Formula, Space group, System, experimental value, Theory, Remark, Highest phonon wavenumber at q = 0 (without LO–TO splitting) [1/cm]
TeS2, R-3m, -2% biaxial strain in the (0001) plane, -, rVV10, without LO-TO splitting, 289
FrScO2, P63/mmc, -, -, HSE03+SOC, without LO-TO splitting, 564
AlGa3N4, Pmm2, -, -, DFT-PBEsol, without LO-TO splitting, 715
SrO2, Cmcm, +1.5% uniaxial strain along [001], "unstrained SrO2 (I4/mmm): highest zone-centre phonon 865 cm⁻¹ (powder, Raman)", DFT-r2SCAN, without LO-TO splitting, 891
MgZnInSn, P3m1, -, -, PET-MAD-S 1.6 (machine-learned potential), without LO-TO splitting, 212
IrPdNi2Si2, P4mm, -, -, DFT-r2SCAN, without LO-TO splitting, 444
GeO2, I41/amd, -, "GeO2 (rutile-type, P42/mnm): highest zone-centre phonon 873 cm⁻¹ (300 K, micro-Raman spectroscopy)", vdW-DF3-opt1, without LO-TO splitting, 788
KNa2TlBrCl3, Pm, +3% biaxial strain in the (001) plane, -, DFT-HSE06, without LO-TO splitting, 155